First-principles data

Calculations on orthorhombic ZnPtO3 (Cmcm, #63) (under 4 GPa pressure) with HSE06@PBE yield a calculated energy gap of 2.73 eV.
With HSE06@PBE, we obtain for orthorhombic GeO2 (C2221, #20) (+2% biaxial strain parallel to (001)) a calculated energy gap of 5.30 eV. As measured, unstrained GeO2 (rutile, P42/mnm) has a band gap of 4.68 eV.
Calculations on MgZnAl4O8 (Cm) with SCAN yield a calculated energy gap of 4.03 eV.
With PBE0@PBE, we obtain for vacancy-ordered double perovskite Cs2SnCl6 (Fm-3m) (+1% biaxial strain in the (001) plane) a calculated energy gap of 4.72 eV. Experiment gives unstrained Cs2SnCl6 (Fm-3m) an optical gap of 4.89 eV (powder, diffuse reflectance).
With DFT (PBE), we obtain for Tl3SbTe3 (R3m) (+3% shear strain between [1-100] and [0001]) a calculated energy gap of 0.55 eV.
Calculations on NaBaZrBiO6 (F-43m) with HSE03 yield a calculated energy gap of 2.78 eV.
With DFT (PBEsol), we obtain for tetragonal Na2Li2SeTe (P4mm, #99) a calculated energy gap of 2.13 eV.
With HSE06@PBE, we obtain for molybdite (MoO3) (+1% uniaxial strain parallel to [100]) a calculated energy gap of 3.32 eV. Measurements on unstrained MoO3 (orthorhombic layered, Pnma) find a band gap of 3.0 eV.
Calculations on quartz (SiO2) (P3221, #154) (+0.75% biaxial strain parallel to (11-20)) with HSE03 yield a calculated energy gap of 7.40 eV. As measured, unstrained SiO2 (quartz, P3121) has a band gap of 9.0 eV (approximate).
Calculations on BN (F-43m) (+3% biaxial strain in the (111) plane) with GW (G0W0@PBE) yield a calculated energy gap of 5.87 eV. In the lab, unstrained BN (cubic, F-43m) shows a band gap of 6.0 eV.
Calculations on Te-I with PBE+D3 (remark: doubtful: the gap is so narrow that the bands may be crossed or inverted) yield a calculated energy gap of 0.10 eV. In experiments on it, the band gap is 0.33 eV (298 K).
Calculations on trigonal MgGe2ZrO5 (P3m1, #156) (-0.75% biaxial strain parallel to (0001)) with rVV10 yield a calculated energy gap of 0.83 eV.